1. Zr3Co4Si4 (space group Immm), -2.4% biaxial strain in the (001) plane: mBEEF DOS within ~0.4 eV of EF 0.594 states/eV per atom
2. V2CoNiSi2 (space group P-4m2), +1% biaxial strain in the (001) plane: revTPSS DOS within ~0.2 eV of EF 0.867 states/eV per atom, maximum atom-resolved spin moment 0.394 Bohr magnetons
3. ordered Ga0.75Al0.25Se0.75S0.25 (space group P3m1, No. 156), +0.75% equibiaxial strain in (0001): HSE06+D3 calculated direct band gap 2.082 eV, ΔE vs. the undeformed cell 0.813 meV per atom, avg. in-plane stress (+ = tension) 0.901 GPa
4. Na2AlH5 (space group P4/mmm), +2.4% biaxial strain in the (110) plane: LDA harmonic average of the effective mass of holes over crystal directions 0.818 m₀, 50th-percentile optical transition energy 6.528 eV, ΔE vs. the undeformed cell 1.844 meV per atom, avg. in-plane stress (+ = tension) 1.300 GPa
5. KAgHgS2 (space group C2/m, No. 12), +3% equibiaxial strain in (010): r2SCAN ΔE vs. the undeformed cell 4.345 meV per atom, avg. in-plane stress (+ = tension) 0.841 GPa
6. Ti2AlSi2 (space group Immm, No. 71): r²SCAN+SOC ΔHf -0.6 eV atom⁻¹
7. Sr3Ta2O3S4 (space group P6_3, No. 173): r2SCAN volume 21 A^3/atom
8. V3InN (space group Cmcm): LDA (remark: doubtful: it includes the strain energy of another functional's geometry) ΔHf -0.6 eV atom⁻¹
9. In2B2As3Bi (space group Fmm2, No. 42): WC calculated band gap 0.0 eV
10. Zr2Nb2CN3 (space group Imm2): PBEsol ΔHf -1.1 eV atom⁻¹
11. InAl4N2P3 (space group I-4m2, No. 119): HSE06 (remark: doubtful: it includes the strain energy of another functional's geometry) ΔHf -0.6 eV atom⁻¹
12. CrIBr2 (space group C2, No. 5), without spin polarization: r²SCAN+rVV10 energy relative to the FM-initialized state 2330 meV per Cr atom
13. SrPdGe3 (space group I4mm): LDA ΔHf -0.6 eV atom⁻¹
14. BaSn2Te3 (space group P-3m1, No. 164): HSE06 calculated direct band gap 0.971 eV, harmonic average of the effective mass of holes over crystal directions 0.216 m₀
15. Bi2Ir2O7 (space group Fd-3m): BLYP calculated band gap 0.0 eV [experiment: band gap = 0 eV (a metal, no gap)]
16. CrPd6In (space group P4/mmm): PBEsol DOS within ~0.4 eV of EF 0.911 states/eV per atom, maximum atom-resolved spin moment 2.765 Bohr magnetons
17. Ti3VC3N (space group R3m, No. 160): r2SCAN DOS within ~0.2 eV of EF 0.323 states/eV per atom
18. Sc3SiS2 (space group Immm, No. 71), -0.5% equibiaxial strain in (001): mBEEF DOS within ~0.2 eV of EF 0.288 states/eV per atom
19. Sr2MoO5 (space group C2, No. 5): r2SCAN (remark: doubtful) harmonic average of the effective mass of holes over crystal directions 3.124 m₀
20. Sr3Mg2P4 (space group C2/m, No. 12), +1% equibiaxial strain in (100): r2SCAN volume 25 A^3/atom
21. Lu2ScAlO6 (space group C2/m): N12 mean electronic dielectric constant ε∞ 4.305, long-wavelength index of refraction (isotropic average) 2.075
22. Sc2MnTeO8 (space group Cmmm, No. 65), alternating spin-up and spin-down (001) planes: r2SCAN magnetic moment per atom 0.0 μB per atom
23. Ir2PtNiSi4 (space group Amm2, No. 38): r2SCAN volume 13 A^3/atom
24. Hf4Mn (space group Ibam): PBEsol+DMFT largest lasting magnetic moment of any d shell in the paramagnetic regime 0.577 Bohr magnetons, max. instantaneous d moment 2.041 Bohr magnetons, ratio of the quasiparticle effective mass to the band mass 1.224